{"formula": "HfCoNiSi2", "sg": "I-4m2", "case": "(100) surface, 7.4 Å film", "xc": "DFT-PBE", "work function [eV]": 4.18}
{"formula": "monoclinic Al12P9Sb2As", "sg": "Cm", "case": "neutral missing phosphorus atom (site 4 of 6), 24-atom cell, chemical potentials of the pure elements", "xc": "DFT (LDA)", "remark": "doubtful", "formation energy [eV]": 4.14}
{"formula": "orthorhombic ordered Mg0.25Zn0.75S0.5Se0.5", "sg": "Fmm2", "xc": "PBE+D3(BJ)", "volume [Å³/atom]": 22.0}
{"formula": "WZ InP", "case": "(10-10) face, film thickness 3.6 Å", "xc": "DFT-HSE06", "theoretical smallest direct gap [eV]": 2.518, "lab value": "InP (P63mc): band gap 1.42 eV (nanostructure, 300 K, photoluminescence)"}
{"formula": "tetragonal Ga2AlAs2Sb", "sg": "I-4m2", "case": "(100) face, film thickness 8.4 Å", "xc": "HSE06@PBE", "theoretical band gap [eV]": 1.40}
{"formula": "cubic ordered Sn0.375Ge0.625", "sg": "P-43m", "xc": "PBE+SOC", "density of states within about 0.4 eV of the Fermi level [states/eV per atom]": 0.073}
{"formula": "CrFeTe2", "sg": "Imm2", "case": "(010) surface, 5.7 Å film", "xc": "DFT (LDA)", "density of states within about 0.2 eV of the Fermi level [states/eV per atom]": 0.862, "spin polarisation near the Fermi level [%]": -12.21, "largest spin moment on one atom [μB]": 3.720}
{"formula": "B2NP", "sg": "P3m1", "xc": "PET-OMat-S (machine-learned potential)", "volume [Å³/atom]": 8.8}
{"formula": "cubic NiS", "sg": "Fm-3m", "case": "(110) face, film thickness 13.2 Å", "xc": "DFT-PBE", "work function [eV]": 4.93}
{"formula": "SnO", "sg": "Pmn21", "case": "sheet, 2 layers", "xc": "rev-vdW-DF2", "electron affinity [eV]": 3.25, "lab value": "SnO (P4/nmm): electron affinity 3.8 eV (printed film about 4 nm thick, UPS)"}
{"formula": "monoclinic ScIn2AlO6", "sg": "Cm", "xc": "DFT-HSE06", "theoretical band gap [eV]": 4.25}
{"formula": "rhombohedral LaYO3", "sg": "R32", "xc": "HSE06@PBE", "theoretical band gap [eV]": 5.56}
{"formula": "trigonal TaMoN2", "sg": "P3m1", "case": "niobium substitutional on molybdenum (site 2 of 2), 1 of 8 replaced", "xc": "DFT-PBE", "remark": "doubtful: it includes the strain energy of another functional's geometry", "substitution energy [eV]": -1.40}
{"formula": "tetragonal RuFe2Ni", "sg": "P4/mmm", "case": "(110) face, film thickness 6.3 Å", "xc": "LDA (VWN)", "magnetic moment [μB/atom]": 1.69}
{"formula": "TiZrCN", "sg": "P4/mmm", "case": "neutral Ti vacancy, 32-atom cell, from the pure elements", "xc": "DFT (LDA)", "remark": "doubtful: it includes the strain energy of another functional's geometry", "formation energy [eV]": 4.96}
{"formula": "monoclinic CdIn2", "sg": "C2/m", "xc": "PET-OMAD-S (machine-learned potential)", "remark": "doubtful: it relaxed to a cell whose proportions differ from the given one's by over 8%", "bulk modulus [GPa]": 42}
{"formula": "rhombohedral Hf4NbN5", "sg": "R-3m", "xc": "rSCAN", "density of states within about 0.4 eV of the Fermi level [states/eV per atom]": 0.299}
{"formula": "rhombohedral Bi2SSeTe", "sg": "R3m", "case": "atomically thin sheet, 3-layer slab", "xc": "PBE+D3(BJ)", "remark": "doubtful", "electron affinity [eV]": 4.65}
{"formula": "B2 RuTi", "xc": "PET-OMAD-S (machine-learned potential)", "formation energy [eV/atom]": -0.75, "lab value": "formation enthalpy -154 kJ/mol (by calorimetry)"}
{"formula": "orthorhombic CoNiSi2", "sg": "Pmn2_1", "case": "(100) face, film thickness 6.3 Å", "xc": "MACE-MPA-0 (machine-learned potential)", "surface energy [J/m2]": 2.04}
{"formula": "monoclinic ordered Hf0.5Zr0.5SSe", "sg": "Pm", "case": "neutral native hafnium interstitial, 24-atom cell, chemical potentials of the pure elements", "xc": "r2SCAN+D3(BJ)", "formation energy [eV]": -1.26}
{"formula": "orthorhombic ordered Ge0.5Si0.5O2", "sg": "C222_1", "case": "(110) face, film thickness 10.2 Å", "xc": "vdW-DF-cx", "ionization potential [eV]": 8.39}
{"formula": "TiNbO4", "sg": "I-4m2", "xc": "RPBE", "magnetic moment [μB/atom]": 0.10}
{"formula": "hexagonal CsMgCl3", "case": "(11-20) face, film thickness 11.2 Å", "xc": "DFT-PBE", "surface energy [J/m2]": 0.14}
{"formula": "MoS2", "case": "neutral missing molybdenum atom in a sheet, -2.4% in-plane biaxial strain, 36-atom supercell", "xc": "RPBE", "ionization potential [eV]": 5.33}
{"formula": "cubic AlN", "sg": "F-43m", "case": "(110) face, film thickness 9.3 Å", "xc": "DFT-HSE06", "theoretical band gap [eV]": 3.80, "lab value": "bulk AlN (zinc blende, F-43m): band gap 5.34 eV (indirect)"}
{"formula": "rock-salt CeP", "xc": "DFT-PBEsol", "largest spin moment on one atom [μB]": 0.331, "lab value": "ordered moment 0.81 μB (for Ce)"}
{"formula": "monoclinic ordered Ge0.25Si0.75", "sg": "P2/m", "case": "(001) face, 20.3 Å thick hydrogen-passivated film", "xc": "DFT-PBE", "electron affinity [eV]": 3.79}
{"formula": "rhombohedral C", "sg": "R-3", "case": "(10-11) face, 10.2 Å thick hydrogen-passivated film", "xc": "DFT-PBEsol", "surface energy relative to the bulk and H2 molecules [J/m²]": -1.591}
{"formula": "rock-salt HfC", "sg": "Fm-3m", "case": "(001) surface, 13.9 Å film", "xc": "PW91", "remark": "doubtful: it includes the strain energy of another functional's geometry", "surface energy [J/m2]": 1.70, "lab value": "HfC (phase not stated): mean surface energy 2.13 J/m² (1723 K, multiphase equilibrium)"}
{"formula": "monoclinic Sn2GeSSe5", "sg": "Cm", "xc": "PBE+D3(BJ)", "volume [Å³/atom]": 24.0}
{"formula": "ordered BiSbSe0.5Te2.5", "case": "tin substitutional on antimony in a sheet, 1 of 4 replaced", "xc": "PBEsol+D3(BJ)", "theoretical gap between filled and empty levels [eV]": 0.000}